First-principles data

crystal; symmetry; system; experimental value; functional; remark; result
ML Bi2Se3 on a NiAl(110) electrode; -; -; -; r2SCAN+rVV10 with HSE06 band edges; "the sheet didn't stay whole; this method failed a lab check: a barrier's change between two contacts, against spectra"; n-SBH -0.896 eV
BaAgSF; P4/nmm; Ni on Ag's site, in the growth that favours it most; -; r2SCAN with HSE06 band edges; further charges may be stable; ΔE_f(q = +3) with the Fermi energy at the VBM 0.00 eV
PdSe6Br2; P-1; -; -; r2SCAN+rVV10; -; vibrational contribution to the free energy at 200 K -9 meV atom⁻¹
Zn3BeTe4; I-42m; electrons in the conduction band; -; HSE06 with spin–orbit coupling; -; (S²σ/τ)_max at room temperature subject to abs(S) ≥ 100 μV/K 21 ×10¹⁰ W/(m K² s)
La2AuIn2; C2/m; -; -; DFT (r2SCAN); -; "EFG V_zz (Au) 17.2 ×10²¹ V/m²; quadrupole asymmetry parameter for gold 0.23; magnitude of the Au quadrupole coupling constant 227 MHz; highest NQR transition frequency for Au 115 MHz"
monoclinic Ni3Se4; -; -; -; r2SCAN with spin–orbit coupling; -; "MAE per unit volume 0.91 MJ/m³; MAE 0.23 meV per magnetic atom"
Ba2ScSbO6; Fm-3m; Sb vacancy; -; r2SCAN with HSE06 band edges; -; E(2+/0) - E_VBM 1.28 eV
cubic Sm2O3; -; at 300 K; -; DFT (r2SCAN); -; "frequency at 50% cumulative lattice thermal conductivity for 100 nm grains 65 cm-1; frequency at 90% cumulative lattice thermal conductivity for 100 nm grains 140 cm-1"
La2ScIn2; C2/m; -; -; DFT (r2SCAN); -; "EFG V_zz (Sc) -1.29 ×10²¹ V/m²; quadrupole asymmetry parameter for scandium 0.59; magnitude of the Sc quadrupole coupling constant 6.84 MHz; highest NQR transition frequency for Sc 1.41 MHz"
La2IrPd3Sb4; P-4m2; -; -; DFT (r2SCAN); -; "magnitude of the Ir quadrupole coupling constant 217 MHz; highest NQR transition frequency for Ir 109 MHz"
Bi(0001) on LiTaO3(11−20) (lithium niobate structure); -; -; -; r2SCAN+rVV10 with HSE06 band edges; -; n-SBH 1.74 eV
NbCr2P; Cmcm; -; -; r2SCAN with spin–orbit coupling; -; "m_L(Cr) with spins along the c direction -0.006 μB; Cr orbital magnetic moment (spin quantization axis along b) -0.013 μB"
Na4LiCe3Se8; R-3m; -; -; hybrid DFT (HSE06); -; largest unsigned sphere-projected magnetic moment among cerium sites 1.00 μB
BaAg2SnS4; I222; on the r2SCAN structure; band gap 1.77 eV (powder, UV-Vis-NIR diffuse reflectance); G₀W₀@r2SCAN, plus r2SCAN's shift by spin-orbit coupling; -; computed energy gap 1.7 eV
KHgSnBr5; C2/c; -; -; r2SCAN+rVV10; -; "EFG V_zz (Hg) -9.82 ×10²¹ V/m²; quadrupole asymmetry parameter for mercury 0.45"
WO(P2O7); C2/m; C_O, site 8j at 0.11 0.26 0.11, in the growth that favours it most; -; r2SCAN+rVV10 with HSE06 band edges; further charges may be stable; ΔE_f(q = +2) with the Fermi energy at the VBM -0.27 eV
YGeS; P4/nmm; -; -; DFT (r2SCAN); -; T_lum (film thickness 10 nm) 48 %
MnBrF; P2_1/m; -; -; r2SCAN with spin–orbit coupling; -; "Mn orbital magnetic moment (spin quantization axis along b) 0.007 μB; Mn orbital moment for magnetization along [−0.37 0 1] 0.007 μB"
K2Na2HgP2; R-3m; -; -; r2SCAN+rVV10; -; "EFG V_zz (Hg) -76.8 ×10²¹ V/m²; quadrupole asymmetry parameter for mercury 0.00; magnitude of the Hg quadrupole coupling constant 719 MHz; highest NQR transition frequency for Hg 359 MHz"
monolayer BiOCl on Sc(0001); -; -; -; r2SCAN+rVV10 with HSE06 band edges; "the sheet didn't stay whole; this method failed a lab check: a barrier's change between two contacts, against spectra"; n-SBH 0.069 eV
Mn2Fe; Cmcm; -; -; r2SCAN with spin–orbit coupling; -; "μ_orb of Fe (spins ∥ a) 0.049 μB; Fe orbital magnetic moment (spin quantization axis along b) 0.056 μB"
Mn4Ir2GaSi; P-4m2; -; -; DFT (r2SCAN); -; "EFG V_zz (Ir) 6.10 ×10²¹ V/m²; quadrupole asymmetry parameter for iridium 0.61; magnitude of the Ir quadrupole coupling constant 120 MHz; highest NQR transition frequency for Ir 63.7 MHz"
Sr5Si2Sb; I4/mcm; -; -; DFT (r2SCAN); -; "Si 3p orbital occupancy per atom 4.0; Si 3p-band center vs. VBM (occupied states) -1.58 eV; Sb 5s orbital occupancy per atom 1.8; Sb 5s-band center vs. VBM (occupied states) -9.14 eV; Sb 5p orbital occupancy per atom 4.9; Sb 5p-band center vs. VBM (occupied states) -2.32 eV"
La8PtGa2; C2/m; -; -; DFT (r2SCAN); -; "EFG V_zz (Pt) -8.60 ×10²¹ V/m²; quadrupole asymmetry parameter for platinum 0.85"